DFT results

compound	space group	case	functional	remark	result	experiment
tetragonal BaCaLa2Rh	P4/mmm	neutral barium vacancy, 30-site supercell, all Δμ = 0 relative to the elemental phases	r2SCAN	-	defect formation energy 1.03 eV	-
cubic Bi2Pd	Fm-3m	neutral bismuth vacancy, 24-atom supercell	optB88-vdW	-	DOS within ~0.4 eV of EF 0.517 states/eV per atom	-
Hf2NbVN4	Cm	-	r2SCAN	-	DOS within ~0.2 eV of EF 0.225 states/eV per atom	-
Ag4CdHgSn2S4Se4	P1	-	r2SCAN	-	average volume per atom 26.2 Å³ per atom	-
orthorhombic GdMnGe2O7	Cmme	selenium atom occupying an oxygen lattice site (next to 2 Ge), sublattice concentration 1/28	r2SCAN	-	net μ_spin per cell 44 μ_B; largest atomic spin magnetic moment 6.927 μ_B	-
CaSi3	I4/mmm	Ti substituting for Ca (17-fold site), 1 in 16	vdW-DF3-opt1	doubtful: it includes the strain energy of another functional's geometry	energy of substitution 1.45 eV	-
triclinic K2Y2Si2SeS7	P1	-	PBEsol	-	average volume per atom 24.4 Å³ per atom	-
scheelite-type strontium chromate	-	-	r2SCAN	-	theoretical largest spacing between adjacent energy levels near the Fermi level 2.716 eV; theoretical occupied-unoccupied gap 2.716 eV	SrCrO4 (monazite-type, P21/c): band gap 2.45 eV (optical absorption)